Computed values

* wurtzite CdS, +1.5% biaxial strain in the (0001) plane: DFT (PBE) (remark: doubtful) static dielectric constant ε0 10.5 [experiment: unstrained CdS (P63mc): static permittivity 9.1]
* ZrO2 (No. 137), -0.8% biaxial strain in the (001) plane: MACE-MPA-0 (machine-learned potential) cell volume per atom 11.6 Å³ per atom [experiment: unstrained ZrO2 (P42/nmc): volume 11.13 Å³/atom (diffraction)]
* ordered MgGe0.5Si0.5N2 (No. 7), +1% uniaxial strain along [100]: DFT (LDA) longest Si bond length in the first coordination shell 1.765 angstrom, mean lateral strain ε_lat -0.217 %
* zinc-blende AlAs (No. 216), +1.5% uniaxial strain along [111]: DFT (PBEsol) lowest Γ-point phonon frequency excluding acoustic modes (imaginary reported as negative) 347.1 cm⁻¹
* SrAg4PbO4 (No. 5): DFT (PBE) directionally averaged hole effective mass (harmonic mean) 1.396 m_0, Voigt–Reuss–Hill shear modulus 10.93 GPa, VRH-averaged elastic modulus E 29.64 GPa, isotropic Poisson ratio (VRH) 0.356, longitudinal sound speed in the polycrystalline material 2.665 km/s
* Ba2BiTaO6 (Pmm2), on the lattice of Pb2BiTaO6: HSE06@PBE computed band-gap energy 2.76 eV [experiment: Ba2BiTaO6 (R-3): band gap 3.2 eV (film, 40 nm, optical absorption)]
* pyrochlore La2Ti2O7 (No. 227): MS2 computed band-gap energy 3.33 eV [experiment: La2Ti2O7 (monoclinic perovskite, P21): band gap 3.8 eV]
* TiCrO3 (No. 161): DFT (PBEsol) cell volume per atom 9.7 Å³ per atom
* tetragonal PbTiO3, -1% biaxial strain in the (110) plane: mBJ (remark: doubtful) average electron effective mass 1.07 m_0
* PbTi2NbO6 (No. 123): DFT (r2SCAN) (remark: doubtful: it includes the strain energy of another functional's geometry) formation energy per atom -2.30 eV/atom
* Ir2Cu3Al3 (No. 187): DFT (r2SCAN) density of electronic states g(E) within roughly 0.2 eV on either side of the Fermi level 0.390 states/eV per atom
* ordered Cs0.5Rb0.5CaI3 (No. 123), on the lattice of CsRbPb2I6: DFT (PBEsol) Voigt–Reuss–Hill shear modulus 6.62 GPa, VRH-averaged elastic modulus E 16.61 GPa, stiffness matrix element C11 25.57 GPa, stiffness matrix element C12 4.15 GPa, stiffness matrix element C13 4.10 GPa
* Ga2AlSb3 (No. 156): PET-MAD-S 1.6+D3(BJ) (machine-learned potential) stiffness matrix element C44 23.57 GPa, isotropic Poisson ratio (VRH) 0.276, Vickers hardness HV from an empirical formula 4.136 GPa, longitudinal sound speed in the polycrystalline material 4.149 km/s, isotropic aggregate VS 2.309 km/s, θD from the mean sound velocity 250.2 K
* SnZnO2 (No. 156), on the lattice of HgZnO2: revPBE computed band-gap energy 0.36 eV
* Sr2AsNbTe6 (No. 164): MACE-MPA-0 (machine-learned potential) lowest Γ-point phonon frequency excluding acoustic modes (imaginary reported as negative) -57.47 cm⁻¹
* MoSeTe (No. 187), +0.75% biaxial strain in the (0001) plane: DFT (LDA) computed band-gap energy 0.19 eV
* Si2CO6 (No. 5): MACE-MPA-0 (machine-learned potential) bulk modulus K 90 GPa
* ordered Ba0.8Ca0.2VO3 (No. 83): PBE+U cell volume per atom 12.6 Å³ per atom
* Hg4SSeTe2 (P3m1), +2.4% uniaxial strain along [0001]: DFT (r2SCAN) cell volume per atom 32.0 Å³ per atom
* reidite (ZrSiO4) (I41/a), -0.5% biaxial strain in the (001) plane: rigid-ion Morse (force field) total energy per atom referenced to zero strain 0.964 meV atom⁻¹, average of the two in-plane principal stresses (tension taken as positive) -3.145 GPa
* La2LuScO6 (No. 6): MACE-MPA-0 (machine-learned potential) Voigt–Reuss–Hill shear modulus 40.11 GPa, VRH-averaged elastic modulus E 104.0 GPa, isotropic Poisson ratio (VRH) 0.296, longitudinal sound speed in the polycrystalline material 4.824 km/s, isotropic aggregate VS 2.595 km/s, θD from the mean sound velocity 338.5 K
* CoAl (No. 166), spins alternating (11-20) planes: DFT (PBE) total magnetic moment per atom 0.00 μ_B/atom
* ordered Sc0.625Al0.375N (No. 6): PET-OMat-S (machine-learned potential) formation energy per atom -1.63 eV/atom
* Ge5Sn7 (No. 25): PET-OMAD-S (machine-learned potential) bulk modulus K 47 GPa
* V2NbMo2C5 (I4/mmm): PET-MAD-S 1.6 (machine-learned potential) lowest Γ-point phonon frequency excluding acoustic modes (imaginary reported as negative) -127.9 cm⁻¹
* PbSi2C2Sn (P3m1), -2.4% uniaxial strain along [0001]: rev-vdW-DF2 (remark: doubtful) total energy per atom referenced to zero strain 3.148 meV atom⁻¹
* ordered IrGe0.5Si0.5 (No. 31): SevenNet-l3i5 (machine-learned potential) Voigt–Reuss–Hill shear modulus 46.76 GPa, VRH-averaged elastic modulus E 128.6 GPa, isotropic Poisson ratio (VRH) 0.375, longitudinal sound speed in the polycrystalline material 4.179 km/s, isotropic aggregate VS 1.869 km/s, θD from the mean sound velocity 254.3 K
* CrTi2HfN4 (No. 47), -1% biaxial strain in the (001) plane: DFT (PBEsol) computed band-gap energy 0.00 eV
* TaNb2N3 (No. 8), +0.75% uniaxial strain along [010]: PET-MAD-S 1.6 (machine-learned potential) cell volume per atom 10.9 Å³ per atom
* ScTaO4 (No. 36): MACE-MPA-0 (machine-learned potential) cell volume per atom 13.0 Å³ per atom
* ordered In0.125Ga0.875Se0.875S0.125 (No. 156), +2% uniaxial strain along [11-20]: PBE+D3(BJ) computed band-gap energy 0.61 eV
* Hg4S3Te (I-42m), Fmm2 order: r2SCAN+D4 (remark: doubtful: it includes the strain energy of another functional's geometry) ΔE vs. P-4m2 order -1.967 meV atom⁻¹